First-principles data

With DFT-PBEsol, we obtain for Ta3Mo2CrN6 (space group P3m1) (+1% biaxial strain in the (0001) plane) a calculated band-gap energy of 0.00 eV.
Calculations on ScB6N7 (space group Fmm2) with PET-OMat-S+D3(BJ) (machine-learned potential) yield an E_f of -1.13 eV atom⁻¹.
With DFT-HSE06, we obtain for cubic hafnia (space group Fm-3m) (at 12 GPa) a calculated E_g (direct) of 5.559 eV. When HfO2 (phase not stated) at ambient pressure is measured, the smallest direct gap is 5.9 eV.
Calculations on Rb2TaNbS6 (space group Fm-3m) with DFT-PBE yield a cell volume per atom of 23.4 Å³ per atom.
With AM05, we obtain for MnNbSn2 (space group P21) (remark: doubtful: it includes the strain energy of another functional's geometry) an E_f of 0.08 eV atom⁻¹.
With rev-vdW-DF2, we obtain for WMo4 (space group Fmmm) (+5.4% shear strain between [001] and [010]) a N(E) within ~0.2 eV of E_F of 0.616 states/eV per atom.
Calculations on Ba2NbSnO6 (space group P4/mmm) (at 15 GPa) with DFT-PBE yield a N(E) within ~0.2 eV of E_F of 0.338 states/eV per atom.
Calculations on rocksalt zirconium monocarbide (space group Fm-3m) with DFT-r2SCAN (remark: without LO-TO splitting) yield a highest-frequency Γ mode without LO–TO splitting of 403 cm-1. In experiments on it, the zone-centre TO phonon is 13 THz (zone-centre optical mode, TO and LO not distinguished).
With SevenNet-l3i5 (machine-learned potential), we obtain for LuYAg6 (space group R-3m) (remark: without LO-TO splitting) a highest-frequency Γ mode without LO–TO splitting of 151 cm-1.
With DFT (LDA), we obtain for AlB5N6 (space group Cm) (+0.8% biaxial strain in the (001) plane) a conduction-band effective mass of 0.59 m_0.
With DFT-PBEsol, we obtain for ZnS (space group P3m1) (-2.4% uniaxial strain along [0001]) a cell volume per atom of 19.0 Å³ per atom. As measured, unstrained ZnS (16-layer polytype, P63mc) has a volume of 19.78 Å³/atom (diffraction).
With DFT-PBE, we obtain for Cs2Zn3N2O (space group P6/mmm) a calculated density of 3.454 g/cc, a ⟨d_NN⟩ of 2.478 Å, a lattice parameter a of 6.246 Å, a c-axis lattice parameter of 7.200 Å and an average distance from the O site to its 6 nearest neighbors of 3.606 Å.
With MS2, we obtain for a two-dimensional (2D) nanosheet of Sn2SeTe (on the lattice of Ge2SeTe) (remark: doubtful: the cells may differ in a second way, such as a distortion that only some of them made, so their differences needn't come from the stated change) a N(E) within ~0.2 eV of E_F of 0.126 states/eV per atom.
With CHGNet 0.3.0 (machine-learned potential), we obtain for β-silicon nitride a G_VRH of 92.55 GPa, a VRH-averaged elastic modulus E of 239.2 GPa, a c11 of 315.2 GPa, a c12 of 142.8 GPa, a c13 of 107.6 GPa and a c33 of 382.5 GPa. In the lab, it shows a shear modulus of 123 GPa (β), a Young's modulus of 317 GPa (ceramic, hot-pressed, MgO additive), a C11 of 433 GPa (β, single crystal), a C12 of 195 GPa (β, single crystal), a C13 of 120 GPa (β) and a C33 of 574 GPa (single crystal, Brillouin scattering).
Calculations on rocksalt niobium mononitride with DFT-PBEsol yield a compression modulus of 338 GPa. When NbN (Fm-3m) is measured, the bulk modulus is 348 GPa.
With DFT-PBE, we obtain for Ruddlesden–Popper bilayer strontium ruthenate (space group I4/mmm) (-0.75% biaxial strain in the (100) plane) a N(E) within ~0.4 eV of E_F of 0.397 states/eV per atom, a spin polarisation in the vicinity of the Fermi level of -26.09 %, a maximum local spin moment of 1.353 μB, an energy relative to the unstrained structure of 1.704 meV atom⁻¹ and an average in-plane normal stress (+ tensile, − compressive) of -2.461 GPa.